According to DFT (PBE), SnMg4Si3N8 in No. 156 has a conduction-band effective mass of 0.23 m₀.
According to DFT (PBEsol), a (11-20)-oriented surface of AuNiMn2Sb2 in No. 160 (8.6 Å slab) has a specific surface energy of 1.07 J m-2.
According to DFT (PBEsol), NbP in No. 109 has an a of 3.320 Å, a cell parameter along the c axis of 11.29 Å, a mass density of 6.609 g/cm^3, an average nearest-neighbor distance ⟨dNN⟩ of 2.519 Å and a shortest nearest-neighbor distance of 2.519 Å. Experiment gives it a = 3.335, c = 11.379 Å (non-centrosymmetric tetragonal, 300 K, powder XRD) and a density of 6.5 g/cm³ (tetragonal, 298 K).
At the PW91 level, substitutional P on the S site (next to 1 Cd and 3 Hg) in HgCdS2 in No. 156 (1 out of 18) (remark: doubtful) shows a total magnetization of the cell of 0.449 μ_B and a largest atomic spin magnetic moment of 0.047 μ_B.
According to DFT (PBE), neutral Te on the Bi site in a sheet of BiSnSbTe4 (periodic cell with 28 atoms) (remark: doubtful: the moment doesn't fit the electron count, so bands are partly filled on this k-mesh) has a total magnetization of the cell of 0.556 μ_B and a largest atomic spin magnetic moment of 0.115 μ_B.
According to r²SCAN+rVV10, the (100) surface of HfTiO4 in C2/m (15.4 Å film) has a specific surface energy of 1.27 J m-2.
According to PET-MAD-S 1.6 (machine-learned potential), the (11-20) surface of CSi7 in P3m1 (9.1 Å film) has a specific surface energy of 0.96 J m-2.
At the r2SCAN meta-GGA level, a two-dimensional structure of InTe in No. 160 (1 ML) shows an E_vac − E_VBM of 5.72 eV.
At the DFT-LDA level, NbOSe in P63mc shows a heat of formation of -1.69 eV atom⁻¹.
At the PET-MAD-S 1.6 (machine-learned potential) level, TiTaHf2Si8 in No. 6 shows a volume of 15.2 Å^3/atom.
At the vdW-DF-cx level, the (100) surface of Pb4SnSe5 in I4/mmm (4.3 Å film) (remark: doubtful: it includes the strain energy of another functional's geometry) shows a specific surface energy of 0.39 J m-2.
According to r2SCAN meta-GGA, a (100) surface slab of ZnO (thickness ≈ 11 Å, Mg substituted for the outermost Zn) has an E_vac − E_CBM of 3.45 eV.
At the DFT (PBE) level, Ga8SbAs7 in No. 42 (close dopant pair) shows a shortest Sb···Sb pair distance d_min of 4.164 Å.
According to DFT-LDA, a neutral Sn-site vacancy in SnGe6Si in No. 156 (32 atoms per supercell, pure elements as reference) (remark: doubtful: it includes the strain energy of another functional's geometry) has a defect formation energy of 1.89 eV.
At the PBE+D3(BJ) level, TaSTe in No. 160 shows a density of electronic states g(E) within roughly 0.2 eV on either side of the Fermi level of 0.718 states/eV per atom and a mean carrier speed at the Fermi energy of 3.979 10⁵ m/s.
At the DFT (PBE) level, the (110) surface of Ti3Pd5 in P4/mmm (11.7 Å film) shows a density of electronic states g(E) within roughly 0.2 eV on either side of the Fermi level of 0.858 states/eV per atom.